{"compound": "Er2CdS4", "space_group": "Fd-3m", "observed": "volume = 24.42 Å³/atom (diffraction)", "method": "HSEsol", "V/N [Å³/atom]": 24.1}